Calculated properties

Task: estimate the r2SCAN+U result for Hf<sub>2</sub>FeCuO<sub>6</sub> (P-1).
Answer: ΔH<sub>f</sub> -2.78 eV/atom

Q: What does r2SCAN give for Ga<sub>4</sub>Co<sub>2</sub>Mn (P4/mmm)?
A: The ΔH<sub>f</sub> is -0.19 eV/atom.

Q: What does r2SCAN give for Cr<sub>2</sub>Si (Pmmn) (spin polarization neglected)?
A: The ΔH<sub>f</sub> is -0.06 eV/atom.

Q: What does r2SCAN give for Nb<sub>3</sub>Hf<sub>2</sub>S<sub>2</sub> (I4/mmm)?
A: The ΔH<sub>f</sub> is -0.90 eV/atom.

Q: What does r2SCAN+rVV10 give for VCuBiO<sub>6</sub> (P-31m)?
A: The ΔH<sub>f</sub> is -1.45 eV/atom.

Q: What does r2SCAN give for BeCoW (Imma)?
A: The ΔH<sub>f</sub> is -0.14 eV/atom.

Task: estimate the r2SCAN+U result for AlVO2(BO3) (P-1).
Answer: ΔH<sub>f</sub> -2.81 eV/atom

Task: estimate the r2SCAN result for AlFe<sub>4</sub>GeO<sub>8</sub> (P2<sub>1</sub>3).
Answer: ΔH<sub>f</sub> -1.86 eV/atom

Q: What does r2SCAN+rVV10 give for SnPtS<sub>2</sub> (Pmn2<sub>1</sub>)?
A: The ΔH<sub>f</sub> is -0.55 eV/atom.

Q: What does HSE06+D3 give for NiAs-type VTe (P63/mmc)?
A: The ΔH<sub>f</sub> is -0.96 eV/atom.

Task: estimate the r2SCAN+U result for Sr16V8O31 (P1).
Answer: ΔH<sub>f</sub> -2.98 eV/atom

Task: estimate the r2SCAN result for MgB<sub>12</sub>H<sub>9</sub> (Cm).
Answer: ΔH<sub>f</sub> -0.25 eV/atom

Task: estimate the r2SCAN+U result for ZnCoO2 (Pmn21).
Answer: ΔH<sub>f</sub> -1.47 eV/atom

Task: estimate the r2SCAN+U result for NiY<sub>2</sub>SrO<sub>5</sub> (Pnma).
Answer: ΔH<sub>f</sub> -3.12 eV/atom

Task: estimate the r2SCAN result for AlMg<sub>3</sub>Ca<sub>6</sub> (P2<sub>1</sub>/m).
Answer: ΔH<sub>f</sub> -0.08 eV/atom

Task: estimate the r2SCAN result for Hf3O5 (P21).
Answer: ΔH<sub>f</sub> -3.52 eV/atom

Task: estimate the r2SCAN+rVV10 result for Ti<sub>3</sub>S<sub>4</sub>F (P1).
Answer: ΔH<sub>f</sub> -1.98 eV/atom

Task: estimate the r2SCAN result for Al<sub>4</sub>Fe<sub>3</sub>Ge (P4/nmm).
Answer: ΔH<sub>f</sub> -0.15 eV/atom

Q: What does r2SCAN give for Sr3AuPO2 (P3)?
A: The ΔH<sub>f</sub> is -2.04 eV/atom.

Q: What does r2SCAN give for AlIr<sub>5</sub>Sc<sub>2</sub>B<sub>2</sub> (Cmmm)?
A: The ΔH<sub>f</sub> is -0.75 eV/atom.

Q: What does r2SCAN give for CoAg6Sn (Pmmm)?
A: The ΔH<sub>f</sub> is 0.04 eV/atom.

Task: estimate the r2SCAN+rVV10 result for MoSnO<sub>5</sub> (P2<sub>1</sub>).
Answer: ΔH<sub>f</sub> -2.00 eV/atom

As measured, PtFe (P4/mmm) has a formation enthalpy of -0.2384 eV/atom (high-temperature direct synthesis calorimetry).
Q: What does r2SCAN give for PtFe (Imma)?
A: The ΔH<sub>f</sub> is -0.31 eV/atom.

Q: What does r2SCAN give for ReHfBa<sub>2</sub>N<sub>5</sub> (I4/mmm)?
A: The ΔH<sub>f</sub> is -1.17 eV/atom.

Task: estimate the r2SCAN result for Fe<sub>6</sub>LiP<sub>4</sub> (P-6m2).
Answer: ΔH<sub>f</sub> -0.39 eV/atom

Q: What does r2SCAN give for Zr<sub>3</sub>B<sub>4</sub> (Immm)?
A: The ΔH<sub>f</sub> is -0.87 eV/atom.

Q: What does r2SCAN+rVV10 give for Ga<sub>4</sub>AgP<sub>3</sub>Se<sub>2</sub> (P1)?
A: The ΔH<sub>f</sub> is -0.49 eV/atom.

Task: estimate the r2SCAN+rVV10 result for Hf2Se5 (Cmcm).
Answer: ΔH<sub>f</sub> -1.26 eV/atom

Task: estimate the r2SCAN+rVV10 result for In<sub>2</sub>PtSe<sub>5</sub> (I4<sub>1</sub>/amd).
Answer: ΔH<sub>f</sub> -0.56 eV/atom

Task: estimate the r2SCAN result for YCo (P63/mmc).
Answer: ΔH<sub>f</sub> -0.10 eV/atom

Q: What does r2SCAN+U give for FeMgCuO<sub>3</sub> (P2<sub>1</sub>/c)?
A: The ΔH<sub>f</sub> is -1.85 eV/atom.

Task: estimate the r2SCAN result for SrHfSnS5 (P21/m).
Answer: ΔH<sub>f</sub> -1.45 eV/atom